According to r2SCAN with spin-orbit coupling, B6 Na3 O13 V1 (P2$_{1}$2$_{1}$2$_{1}$) (r2SCAN-optimized structure) has a theoretical band gap of 3.85 eV.
At the r2SCAN0 level, alpha-samarium metal (remark: 4f moments left out) shows a magnetic moment per atom of 0.01 Bohr magnetons per atom.
At the rVV10 level, half-Heusler MnIrSn shows a lattice parameter along the a axis of 6.191 Å. In experiments on MnIrSn (F-43m), a = 6.182 Å (diffraction).
At the MS2 level, face-centered cubic palladium shows a mean atomic volume of 14.7 Å3/atom. Experimentally, it has a volume of 14.75 Å³/atom (diffraction).
At the revPBE level, tetragonal caesium superoxide shows an enthalpy of formation of -0.76 eV atom⁻¹. Experiment gives it a formation enthalpy of -286 kJ/mol (298 K).
At the r2SCAN level, Rh2TiSn (I4/mmm) shows an energy of cohesion of 5.49 eV atom⁻¹.
According to r2SCAN+D3, chromium sesquioxide (R$\bar{3}$c) has an enthalpy of formation of -2.45 eV atom⁻¹. As measured, it has a formation enthalpy of -1128.4 kJ/mol (hexagonal, 298 K).
At the r2SCAN+D4 level, Ce1 Pt1 (Cmcm) shows a magnetic moment per atom of 0.53 Bohr magnetons per atom.